## CdSb2 (space group P-3m1)
r²SCAN+D4 results
average DOS within approximately ±0.2 eV of the Fermi level: 0.399 states/eV per atom
average electron speed at the Fermi level: 8.670 10⁵ m/s

## Ti2Pt3S4Se6 (space group P3m1)
DFT (LDA) results
average DOS within approximately ±0.4 eV of the Fermi level: 0.351 states/eV per atom

## C16H11BrO (space group P21/c)
r²SCAN+D3(BJ)-ATM results
directional harmonic mean hole mass ⟨1/mh*⟩⁻¹: 4.806 mₑ

## LaZnSb (space group P63/mmc)
PET-MAD-S 1.6 (machine-learned potential) results
remark: doubtful: it relaxed to a cell whose proportions differ from the given one's by over 8%
cell volume per atom: 26.0 Å³ per atom

## C₅H₁₃Cl₃N₂Zn (space group P2₁), at 6 GPa
DD-PBE0 results
calculated lowest direct bandgap: 8.672 eV

## TaW₄ (space group I4/m)
DFT-HSE06 results
formation energy from the elements: -0.08 eV atom⁻¹

## CaTlInPbI6 (space group R3)
DFT-HSE06 results
mass per unit volume: 4.806 g/cc
average nearest-neighbor distance: 3.233 angstrom
a: 8.514 angstrom
cell parameter along the c axis: 21.92 angstrom
average distance from the I site to its 4 nearest neighbors: 3.370 angstrom

## In2BiAs (space group P-4m2), on the lattice of In2BiSb
DFT-PBEsol results
bulk modulus K: 26 GPa

## C₁₀H₆O₆ (space group C2/c)
evGW0@r²SCAN results
calculated lowest direct bandgap: 5.100 eV

## GeNi₄Si (space group P4/mmm)
DFT (LDA) results
calculated VBM–CBM gap: 0.00 eV

## Cu2Sb-type MnAlGe (space group P4/nmm), -1% uniaxial strain along [100]
DFT-r2SCAN results
average DOS within approximately ±0.2 eV of the Fermi level: 0.324 states/eV per atom
spin polarization near the Fermi level: 46.67 %
maximum site-projected spin moment: 2.576 Bohr magnetons
lab value: unstrained MnAlGe (Cu2Sb type, P4/nmm): ordered moment = 1.7 μB (for Mn, M(I) site)

## NbMnCoPt (space group Pmmm)
PET-OMat-S (machine-learned potential) results
cell volume per atom: 13.9 Å³ per atom

## PuNi5 (space group P6/mmm)
r²SCAN+SOC results
remark: doubtful: the run may have ended in a false, metastable or unconverged electronic or spin state
net magnetic moment μ: 0.99 μ_B/atom

## Ti3AlC (space group Pm-3m)
DFT-HSE06 results
calculated VBM–CBM gap: 0.00 eV

## CSc₅ (space group R3̄m)
MACE-MPA-0 (machine-learned potential) results
Hill-averaged shear modulus GH: 34.33 GPa
Hill-averaged Young's modulus: 85.93 GPa
elastic stiffness constant C11: 137.1 GPa
elastic stiffness constant C12: 43.33 GPa
elastic stiffness constant C13: 23.51 GPa
elastic stiffness constant C33: 84.62 GPa

## Fe₂La₂O₃S₂ (space group I4/mmm), AFM, alternating (101) planes
DFT-PBEsol results
average DOS within approximately ±0.2 eV of the Fermi level: 0.691 states/eV per atom
maximum site-projected spin moment: 2.973 Bohr magnetons
ΔE relative to the FM-initialized calculation: 31.43 meV per Fe atom
lab value: Fe2La2O3S2 (anti-Sr2MnO2Mn2Sb2 type, tetragonal, I4/mmm): ordered moment = 3.3 μB (for Fe, 1.8 K, neutron powder diffraction)

## Mg5PdIn (space group P4/mmm)
MACE-MPA-0 (machine-learned potential) results
remark: without LO-TO splitting
highest-frequency Γ mode without LO–TO splitting: 247 1/cm

## CS₁₄ (space group R3̄m), at 4.5 GPa
PBEsol+D3(BJ) results
lowest optical phonon frequency at Γ (imaginary shown as negative): 39.98 1/cm

## AsP₃S₄Sc₈ (space group R3̄m)
DFT-PBEsol results
lowest optical phonon frequency at Γ (imaginary shown as negative): 125.9 1/cm

## AgIn₃NiRh (space group Amm2), -2% biaxial strain parallel to (001)
BEEF-vdW results
cell volume per atom: 17.7 Å³ per atom

## Ir4Rh4Zn4Al3In (space group P-42m)
optPBE-vdW results
remark: doubtful
average DOS within approximately ±0.4 eV of the Fermi level: 0.325 states/eV per atom

## O₉Si₄Sn (space group C2)
DFT-HSE06 results
mass per unit volume: 3.987 g/cc
average nearest-neighbor distance: 1.674 angstrom
a: 7.081 angstrom
length of lattice vector b: 11.11 angstrom
cell parameter along the c axis: 4.351 angstrom
β angle of the conventional unit cell: 114.1 deg

## rhombohedral potassium niobate
DFT-HSE06 results
elastic stiffness constant C33: 221.5 GPa
elastic stiffness constant C44: 28.66 GPa
Poisson's ratio (Hill): 0.355
aggregate compressional wave velocity VP: 5.973 km s⁻¹
aggregate shear-wave velocity VS: 2.830 km s⁻¹
θD^el: 403.5 K

## AlC₂N₂V₃ (space group P6̄m2)
DFT-r2SCAN results
net magnetic moment μ: 0.27 μ_B/atom

## Mg₂Mn₄SSe₄Te (space group Cm)
PBEsol+SOC results
net magnetic moment μ: 1.67 μ_B/atom

## C10H10Br4N2Zn (space group P21/c)
r²SCAN+D3(BJ) results
CBM effective mass: 4.33 mₑ

## Cd4HgZnTe6 (space group P3m1)
DFT-r2SCAN results
cell volume per atom: 34.0 Å³ per atom

## C₄H₁₀N₄Se₂ (space group P2₁/c)
HSE06+D3 results
mean radius of the first coordination shell around the selenium site: 1.874 angstrom

## Ge₃Os₄Si₃ (space group C222)
DFT-PBEsol results
cell volume per atom: 14.6 Å³ per atom

## Co₅Nb₂W (space group Imm2)
DFT-HSE06 results
average DOS within approximately ±0.2 eV of the Fermi level: 0.643 states/eV per atom

## Co₅Ga₂Mn (space group I4/mmm)
PET-OMat-S (machine-learned potential) results
elastic stiffness constant C44: 114.7 GPa
Poisson's ratio (Hill): 0.302
aggregate compressional wave velocity VP: 5.467 km s⁻¹
aggregate shear-wave velocity VS: 2.909 km s⁻¹
θD^el: 425.7 K

## Au₈Zn₃ (space group C2/m)
DFT-PBEsol results
bulk modulus K: 155 GPa